Hf3TiS8 (R-3m) was studied in r²SCAN+SOC (remark: doubtful: it includes the strain energy of another functional's geometry), where its E_form equals -1.7 eV per atom.
Within r²SCAN, Se substituting for Te (4-fold site) in Pd3Te4 (C2/m) (1 in 16) is found to have a unit-cell edge length a of 13.24 Å, a b-axis lattice constant of 4.165 Å, a c-axis length of 6.964 Å, an average distance from the dopant site to its 4 nearest neighbors of 2.619 Å and a per-atom volume change ΔV/V0 of -0.876 %.
Ba3Sr (100) (C2/m, no. 12) (12.2-Å-thick slab) was studied in vdW-DF, where its electron work function equals 0.5 eV.
Within r²SCAN+SOC, a neutral vacant Ta site (site 1 of 3) in Ta5NbW6 (Immm, no. 71) (24-atom supercell, referenced to the pure elements) (remark: doubtful: it includes the strain energy of another functional's geometry) is found to have a formation enthalpy of 5.2 eV.
Within HSE06+D3, Ni substituting for Li in LiH3NI (P21) (1 in 12) is found to have a unit-cell edge length a of 4.485 Å, a b-axis lattice constant of 5.944 Å, a c-axis length of 7.418 Å, an average distance from the dopant site to its nearest neighbor of 2.034 Å and a per-atom volume change ΔV/V0 of -0.905 %.
Pb replacing Mg in Mg2PdAu6 (C2/m, no. 12) (1/8 substitution) was studied in r²SCAN, where its unit-cell edge length a equals 12.52 Å, its b-axis lattice constant equals 3.992 Å, its c-axis length equals 6.592 Å, its average distance from the dopant site to its 12 nearest neighbors equals 2.983 Å and its per-atom volume change ΔV/V0 equals 1.787 %.
Experiment gives BiSbTe3 (R-3m) a hole mass of 0.14 m_e (single crystal, cyclotron mass, field normal to sample surface, p-type metallic sample, Shubnikov-de Haas oscillations). Within HISS, BiSbTe3 (Pmn21, no. 31) is found to have a calculated minimum direct band gap of 1.156 eV and a hole conductivity effective mass (directional harmonic mean) of 0.425 m_0.
Within HSE06, KTl2Br3 (010) (Immm, no. 71) (6.5-Å-thick slab) is found to have an IP of 6.0 eV.
Within vdW-DF-cx, BaIr2Sn2 (Cmme, no. 67) is found to have an electronic DOS in a window of about ±0.4 eV centered on the Fermi energy of 0.609 states/eV per atom.
Within HSE06, the (10-10) surface of Mg6MnGa2 (P-62m) (6.9 Å film) (remark: not the ground state; doubtful: it includes the strain energy of another functional's geometry) is found to have a surface energy per unit area of 0.7 J m-2.
Fe3Ni4Pd (Cmmm, no. 65) was studied in PBEsol, where its mean bond length at the Ni site for 12-fold coordination equals 2.519 Å.
Ga3NP2 (100) (I-4m2, no. 119) (7.3-Å-thick slab) was studied in PBEsol, where its surface energy per unit area equals 0.8 J m-2.
Zr substituting for W in WMoNi2 (P4/mmm) (1 in 8) was studied in r²SCAN, where its electronic DOS in a window of about ±0.4 eV centered on the Fermi energy equals 0.880 states/eV per atom.
Within SOGGA, a neutral vacant Ba site (15-fold site) in Ba3Ga2 (P4/mbm, no. 127) (in the barium-rich limit, using a cell of 40 atoms) (remark: doubtful: it includes the strain energy of another functional's geometry) is found to have a formation enthalpy of 1.8 eV.
Within PET-OMat-S (machine-learned potential), PdNi3GeSi (P3m1) is found to have an elastic stiffness c44 of 50.05 GPa, a VRH Poisson's ratio of 0.361, a longitudinal wave speed cL in a polycrystal of 5.283 km s⁻¹, a polycrystalline transverse sound velocity of 2.467 km s⁻¹ and an elastic-constant Debye temperature TD of 358.0 K.
Within HSE06, CsBeF3 (001) (P212121, no. 19) (12.9-Å-thick slab) (remark: doubtful: it includes the strain energy of another functional's geometry) is found to have a surface energy per unit area of 0.1 J m-2.
In the lab, NbS2 (P63/mmc) shows a band gap of 0 eV (a metal, no gap). NbS2 (P-6m2) was studied in HSEsol, where its calculated VBM–CBM gap equals 0.0 eV.
Within PET-OMat-S (machine-learned potential), Ta2VFe3 (10-10) (P63/mmc, no. 194) (4.2-Å-thick slab) is found to have a surface energy per unit area of 3.0 J m-2.
A neutral Au-on-Sn antisite in AuSnBi (F-43m) (24-atom cell, from the pure elements) was studied in HSE06 (remark: doubtful: it includes the strain energy of another functional's geometry), where its formation enthalpy equals 0.4 eV.
Within PBEsol, HfTaSi (P4/mbm, no. 127) is found to have a calculated VBM–CBM gap of 0.0 eV.
Within r²SCAN+D4, a neutral Ga vacancy in BiGaO3 (P21/c) (40-atom cell, from the pure elements) (remark: doubtful: it includes the strain energy of another functional's geometry) is found to have a formation enthalpy of 7.7 eV.
HgGaSbTe (11-20) (R3m, no. 160) (4.4-Å-thick slab) was studied in MS0 (remark: doubtful: it includes the strain energy of another functional's geometry), where its surface energy per unit area equals 0.3 J m-2.
HfNb5Mn4Ru2 (I4mm, no. 107) (pair in the far arrangement) was studied in HSEsol (remark: doubtful: it includes the strain energy of another functional's geometry), where its pair interaction energy E_int (negative values indicate attraction) equals -0.156 eV.
An isolated sheet of SbTeBr (P3m1, no. 156) (number of layers: 1) was studied in LDA (remark: doubtful), where its conduction band minimum below the vacuum level equals 4.9 eV.